First-principles data

DFT (PBE) predicts that NaYAsBr (R3m) (under an applied pressure of 6 GPa) has a theoretical minimum direct band gap of 1.968 eV.
DFT (PBEsol) predicts that m-hafnia has a theoretical minimum direct band gap of 4.054 eV. Measurements on it find a smallest direct gap of 5.61 eV (monoclinic, powder, 300 K, diffuse reflectance).
GW (G₀W₀@PBE) predicts that Ge4S2SeTe (Pm) (+2% biaxial strain in the (001) plane) has a theoretical minimum direct band gap of 1.163 eV.
DFT (PBEsol) predicts that BaBrI (F$\bar{4}$3m) has a theoretical minimum direct band gap of 3.999 eV. As measured, BaBrI (Pnma) has a band gap of 5.58 eV (measured exciton peak).
HSE06@PBE predicts that ordered LiTa$_{0.5}$Nb$_{0.5}$O$_{3}$ (R$\bar{3}$) ((0001) in-plane biaxial strain of -0.8%) has a theoretical minimum direct band gap of 4.974 eV.
DFT (PBE) predicts that PbZn$_{3}$S$_{4}$ (R3m) has a theoretical minimum direct band gap of 1.324 eV.
GW (G₀W₀@PBE) predicts that NaAgCl$_{2}$ (P4/mmm) ((110) in-plane biaxial strain of +1.6%) has a theoretical minimum direct band gap of 5.273 eV.
WC predicts that GeSi5N8 (Pm) has a theoretical minimum direct band gap of 4.247 eV.
DFT (PBEsol) predicts that a sheet of WSSe has a theoretical minimum direct band gap of 1.834 eV.
r2SCANh predicts that half-Heusler HfCoBi (F$\bar{4}$3m) has a theoretical minimum direct band gap of 2.285 eV.
GW (G₀W₀@PBE) predicts that antifluorite Na2S (Fm-3m) (+1.6% biaxial strain in the (001) plane, other dimensions held) has a theoretical minimum direct band gap of 4.030 eV.
DFT (PBE) gives Mg$_{2}$ZnO$_{3}$ (Immm) ((010) in-plane biaxial strain of -0.8%) a theoretical minimum direct band gap of 3.663 eV.
GW (G₀W₀@PBE) predicts that ordered Si$_{0.5}$Ge$_{0.5}$ (P$\bar{6}$m2) has a theoretical minimum direct band gap of 1.109 eV.
HSE06 hybrid DFT gives SnSiGe (Cm) ((100) in-plane biaxial strain of +1.6%, no out-of-plane cell relaxation) a theoretical minimum direct band gap of 0.372 eV.
DFT (PBE) predicts that ScAl5N6 (R3) (+3% biaxial strain in the (11-20) plane, other dimensions held) has a theoretical minimum direct band gap of 3.763 eV.
DFT (PBE) gives γ-TaNO ((001) in-plane biaxial strain of +3%, no out-of-plane cell relaxation) a theoretical minimum direct band gap of 2.424 eV. In experiments on unstrained TaNO (C2/m), the smallest direct gap is 2.59 eV (powder, optical).